SnO2 (space group No. 20) | PET-OMAD-S (machine-learned potential) (remark: without LO-TO splitting) | top zone-centre optical mode 915 cm^-1; vs expt.: SnO2 (rutile, P42/mnm): highest zone-centre phonon 776 cm⁻¹ (B2g Raman)
SnV4Ge5 (space group Imm2) | PET-OMat-S (machine-learned potential) (remark: without LO-TO splitting) | top zone-centre optical mode 299 cm^-1
SrFeCO2 (space group No. 123) | GGA-PBE (remark: without LO-TO splitting) | top zone-centre optical mode 499 cm^-1
Cd4Se3Te (space group No. 156), -3% uniaxial strain along [0001] | PET-OMat-S+D3(BJ) (machine-learned potential) (remark: without LO-TO splitting) | top zone-centre optical mode 195 cm^-1
rocksalt MgS (space group No. 225) | r2SCAN+D3(BJ)-ATM (remark: without LO-TO splitting) | top zone-centre optical mode 247 cm^-1; vs expt.: highest zone-centre phonon 240 cm⁻¹ (infrared spectroscopy)
hcp Cu (space group P63/mmc), +3% biaxial strain in the (11-20) plane, other dimensions held | GGA-PBEsol (remark: without LO-TO splitting) | top zone-centre optical mode 220 cm^-1
CuAu-ordered CuInS2 | r²SCAN (remark: without LO-TO splitting) | top zone-centre optical mode 306 cm^-1; vs expt.: CuInS2 (I-42d): highest zone-centre phonon 328 cm⁻¹ (infrared spectroscopy)
CaSe (space group No. 225), on the lattice of PbSe | GGA-PBEsol (remark: without LO-TO splitting) | top zone-centre optical mode 138 cm^-1; vs expt.: unstrained CaSe (Fm-3m): highest zone-centre phonon 168 cm⁻¹ (single crystal, infrared reflection)
Al3PAs2 (space group No. 156) | MACE-MPA-0 (machine-learned potential) (remark: without LO-TO splitting) | top zone-centre optical mode 408 cm^-1
Sc2InN3 (space group No. 164) | GGA-PBEsol (remark: without LO-TO splitting) | top zone-centre optical mode 615 cm^-1
KLaTi2O6 (space group Amm2), +1% biaxial strain in the (001) plane, other dimensions held | PET-OMAD-S (machine-learned potential) (remark: without LO-TO splitting) | top zone-centre optical mode 680 cm^-1
TiS2 (space group P-3m1) | LDA (remark: without LO-TO splitting) | top zone-centre optical mode 386 cm^-1
SnSiO4 (space group No. 65), -1% uniaxial strain along [100] | GGA-PBE (remark: without LO-TO splitting) | top zone-centre optical mode 811 cm^-1
InGaPAs (space group No. 115), -2.4% biaxial strain in the (110) plane | GGA-PBE (remark: without LO-TO splitting) | top zone-centre optical mode 336 cm^-1
WVC2 (space group No. 25) | vdW-DF-C09 (remark: without LO-TO splitting) | top zone-centre optical mode 649 cm^-1
PrCu3C2 (space group No. 191) | PET-OMat-S (machine-learned potential) (remark: without LO-TO splitting) | top zone-centre optical mode 320 cm^-1
B2 YZn | LDA (remark: without LO-TO splitting) | top zone-centre optical mode 147 cm^-1
HfSSe (space group No. 156), +3% uniaxial strain along [0001] | optB88-vdW (remark: without LO-TO splitting) | top zone-centre optical mode 295 cm^-1
SrAg2Si2 (space group No. 139) | GGA-PBEsol (remark: without LO-TO splitting) | top zone-centre optical mode 406 cm^-1
wurtzite SiGe (space group No. 186), +2% uniaxial strain along [1-100] | PET-MAD-S 1.6 (machine-learned potential) (remark: without LO-TO splitting) | top zone-centre optical mode 411 cm^-1; vs expt.: Si0.5Ge0.5 (diamond-type random alloy, Fd-3m): highest zone-centre phonon 490 cm⁻¹ (film, 300 K, Raman scattering)
MgCuZn2 (space group No. 225) | PET-OMat-S (machine-learned potential) (remark: without LO-TO splitting) | top zone-centre optical mode 269 cm^-1
ZrSiC2 (space group No. 156) | r²SCAN (remark: without LO-TO splitting) | top zone-centre optical mode 860 cm^-1
MgZnO2 (space group I-42d) | GGA-PBE (remark: without LO-TO splitting) | top zone-centre optical mode 529 cm^-1
Al5P2As2Sb (space group R3m) | MACE-MPA-0+D3(BJ) (machine-learned potential) (remark: without LO-TO splitting) | top zone-centre optical mode 457 cm^-1